Calculations on Ti4S7Te [R3m] with r²SCAN yield an energy of formation of -1.4 eV/atom.

With PBEsol, we obtain for YMn2Zn [R3m, no. 160] a density of states within about 0.2 eV of the Fermi level of 0.816 states/eV per atom and a mean Fermi velocity of 2.462 10⁵ m/s.

Calculations on monoclinic Ga<sub>2</sub>S<sub>3</sub> [Cc, monoclinic] (-0.5% uniaxial strain along [010]) with M11 yield a calculated band gap of 7.8 eV. Experiment gives unstrained Ga2S3 (Cc) a band gap of 3.2 eV.

Calculations on Ta2NbAsP2 [Amm2] (-3% uniaxial strain along [001]) with PBEsol+DMFT yield a largest lasting moment of a d shell in the paramagnet of 0.000 μB, a largest instantaneous moment of a d shell of 1.714 μB and a mass enhancement of the quasiparticles of 1.031.

With r²SCAN, we obtain for FrCsAg2Te2 [P-3m1] a volume of 38 Å³/atom.

Calculations on Sn4PbGeS2Te4 [Cm] with PBEsol yield a bulk modulus of 38 GPa.

With PBEsol, we obtain for InAl6Sb3As4 [C2/m] a density of states within about 0.4 eV of the Fermi level of 0.365 states/eV per atom, a shear modulus (Hill average) of 28.92 GPa, a Young's modulus (Hill average) of 76.71 GPa, a Poisson's ratio (Hill average) of 0.326, a longitudinal speed of sound in a polycrystal of 4.569 km/s and a transverse speed of sound in a polycrystal of 2.321 km/s.

With MACE-MPA-0 (machine-learned potential), we obtain for Be<sub>2</sub>Pb<sub>2</sub>PAs<sub>3</sub> [C2, monoclinic] a shear modulus (Hill average) of 26.49 GPa, a Young's modulus (Hill average) of 70.29 GPa, a highest zone-centre vibration of the computed cell of 560.6 cm⁻¹, a Poisson's ratio (Hill average) of 0.327, a longitudinal speed of sound in a polycrystal of 4.062 km/s and a transverse speed of sound in a polycrystal of 2.060 km/s.

Calculations on TiTa2Ir [P42/mmc] with PBEsol yield a density of states within about 0.2 eV of the Fermi level of 0.697 states/eV per atom, a shear modulus (Hill average) of 110.4 GPa, a Young's modulus (Hill average) of 286.7 GPa, an elastic constant C11 of 459.9 GPa, an elastic constant C12 of 126.8 GPa and an elastic constant C13 of 132.5 GPa.

Calculations on Ge<sub>2</sub>S<sub>3</sub>Te [P3m1, trigonal] with HSE06 yield a calculated band gap of 0.0 eV.

Calculations on InGaPSb [R3m, rhombohedral] (+1.2% uniaxial strain along [0001]) with HSE06 yield a calculated band gap of 0.0 eV.

Calculations on Zn<sub>4</sub>HgSeTe<sub>4</sub> [I-4, tetragonal] with MACE-MPA-0 (machine-learned potential) yield a bulk modulus of 43 GPa.

With r²SCAN, we obtain for YSc<sub>3</sub>In<sub>2</sub>N<sub>6</sub> [P3m1, trigonal] (+4.5% biaxial strain in the (10-10) plane) a calculated smallest direct gap of 1.244 eV.

With SCAN+rVV10, we obtain for W<sub>4</sub>AlB [I422, tetragonal] a density of states within about 0.4 eV of the Fermi level of 0.561 states/eV per atom and an energy of mixing from W2B and W2Al in the I4/mcm structure of 100.8 meV/atom.

With OFR2, we obtain for NaBVO<sub>4</sub> [I-4, tetragonal] a largest spin moment on one atom of 0.930 μB.

With PBEsol, we obtain for ilmenite-type LiNbO3 [R-3] (+1% biaxial strain in the (0001) plane) a static permittivity of 24. Experiment gives unstrained LiNbO3 (R3c) a static permittivity of 28 (single crystal, 298 K, component along modulating field).

With PBEsol, we obtain for W<sub>3</sub>Cr<sub>5</sub> [P4/mmm, tetragonal] (on the lattice of V3Cr5) a lowest optical phonon at the zone centre (negative if imaginary) of 82.24 cm⁻¹.

With PBEsol, we obtain for Ag<sub>2</sub>ZnGeTe<sub>4</sub> [I-42m, tetragonal] a density of states within about 0.4 eV of the Fermi level of 0.221 states/eV per atom and a highest zone-centre vibration of the computed cell of 216.6 cm⁻¹.

With r²SCAN, we obtain for AgCdCl<sub>3</sub> [C2/m, monoclinic] a bulk modulus of 28 GPa.

With r²SCAN, we obtain for MgGa [R-3m, rhombohedral] a calculated band gap of 0.0 eV.

With r²SCAN, we obtain for Hf<sub>4</sub>AuSiC<sub>2</sub> [P-6m2, hexagonal] (on the lattice of Ta4AuSiC2) a mean distance to the nearest neighbour of 2.344 Å and a mean distance from the Hf site to its 3 nearest neighbours of 2.223 Å.

With LDA, we obtain for PbHfO<sub>3</sub> [P2<sub>1</sub>/m, monoclinic] a calculated band gap of 2.3 eV. Experiment gives PbHfO3 (perovskite, Pbam) a band gap of 3.4 eV (optical measurement).

Calculations on NaSr<sub>2</sub>CsCl<sub>6</sub> [R3, rhombohedral] (on the lattice of NaSr2TlCl6) with HSE06 yield a calculated band gap of 6.5 eV.

With PBEsol, we obtain for ZnZrF<sub>6</sub> [R-3, rhombohedral] a volume of 16 Å³/atom.